Formula  Space group  Case  observed  Theory  Remark  Result
ordered GaP0.5As0.5  Pmn2_1  -  GaP0.5As0.5 (alloy, F-43m): smallest direct gap 2.04 eV (polycrystal, 1e+17 carriers per cm³, 300 K, electroreflectance)  HSE06  -  calculated smallest direct gap 1.841 eV
CuAlTe2  Amm2  -  -  AM05  -  density of states within about 0.2 eV of the Fermi level 0.229 states/eV per atom; mean Fermi velocity 8.887 10⁵ m/s
TaSnS3Se  P3m1  -  -  PBE+D3(BJ)  -  density of states within about 0.2 eV of the Fermi level 0.340 states/eV per atom
GeSb2SeTe3  R3m  -1.5% biaxial strain in the (0001) plane, other dimensions held  -  rVV10  -  mean distance to the nearest neighbour 2.951 Å; shortest distance from Sb to its first shell of neighbours 2.862 Å; longest distance from Sb to its first shell of neighbours 3.208 Å
rock-salt ZrN  Fm-3m  -  density 7.09 g/cm³ (fcc), a = 4.577 Å (fcc)  PBEsol  -  density 7.397 g/cm³; mean distance to the nearest neighbour 2.277 Å; lattice constant a 4.555 Å; mean distance from the Zr site to its 6 nearest neighbours 2.277 Å
MnPO4  Cmcm  -  -  PBEsol  -  magnetic moment 0.67 μB per atom
BaAlPb  P-6m2  -  -  vdW-DF2  -  formation energy -0.44 eV per atom
CeFeCoP2  I-4m2  -  -  PBE  -  volume 15.0 Å³ per atom
HfBiCl  -  freestanding sheet, +2% biaxial strain in its plane  -  PBE  -  lowest optical phonon at the zone centre (negative if imaginary) 32.77 cm⁻¹
ordered In0.25Ga0.75Se0.75S0.25  P3m1  at 4.5 GPa  -  GLLB-SC  doubtful  electron effective mass 0.59 electron masses
L21 CrFe2Al  -  -  saturation moment per atom 0.417 μB (L2_1)  LDA  -  magnetic moment 0.00 μB per atom
CuPt-ordered In0.5Al0.5P  R3m  -1.2% biaxial strain in the (0001) plane  In0.5Al0.5P (alloy, F-43m): smallest direct gap 2.69 eV (film, 5 K)  PBEsol  -  calculated band gap 1.14 eV